Simulation summary

WC run on TaCo2 in Fd-3m, spins ferromagnetic finished: average volume per atom = 12.2 Å³ per atom [expt.: TaCo2 (Fd-3m): volume 12.59 Å³/atom (diffraction)]
OFR2 run on SiTe2 (silicon ditelluride) in No. 205, uniaxial strain ∥ [111]: +1.6% finished: average volume per atom = 25.7 Å³ per atom
PBEsol run on In2SnS in P1 finished: enthalpy of formation = -0.13 eV/atom
PBEsol run on MnCo2Pt8 in No. 12 finished: volumetric mass density = 18.52 g/cc, avg. NN distance r_NN = 2.647 Å, a = 13.82 Å, lattice constant b = 3.841 Å, unit-cell parameter c = 6.080 Å, β angle of the conventional unit cell = 105.6 °